Simulation summary

| crystal | symmetry | experiment | method | result |
|---|---|---|---|---|
| Cs₂ScInF₆ | Fm3̄m | - | DFT (r2SCAN) | E_form -3.3 eV/atom |
| Hf4P2N3 | R-3m | - | DFT (r2SCAN) | net magnetization 0.0 μB/atom |
| lanthanum(III) molybdate (La₂Mo₃O₁₂) | P4̄2₁m | - | DFT (r2SCAN) | net magnetization 0.0 μB/atom |
| NaBiSiO5 | Pnma | - | DFT (r2SCAN) | E_form -1.9 eV/atom |
| NaIn2O4 | Fd-3m | - | DFT (r2SCAN) | mean atomic volume 14 Å³/atom |
| WMn₃Si₄ | R3 | - | DFT (r2SCAN) | crystallographic density Dx 7.44 g/cc; E_compound − E_competing phases 106 meV/atom; cohesive energy per atom 4.78 eV/atom; total DOS at the Fermi energy 0.38 per eV per atom |
| GaSiTe | R3̄m | - | hybrid DFT (HSE06) | calculated lowest direct bandgap 1.66 eV; calculated band gap with SOC 1.19 eV |
| (001) GeAsSe surface | Pnna | - | r2SCAN+rVV10 | surface formation energy 0.1 J/m2 |
| TlY(C₂O₄)₂·4H₂O | I4₁/a | - | r2SCAN+rVV10 | mean atomic volume 11 Å³/atom |
| RbBa₃TaO₆ | R3̄c | - | DFT (r2SCAN) | E_form -2.9 eV/atom |
| plumbous oxide (PbO) | Cmcm | PbO (P4/nmm): volume 19.65 Å³/atom (30 K, diffraction) | DFT (r2SCAN) | mean atomic volume 25 Å³/atom |
| (022̄1) Li₃Sr₂Bi surface | R3̄m | - | r2SCAN+rVV10 | surface formation energy 0.5 J/m2 |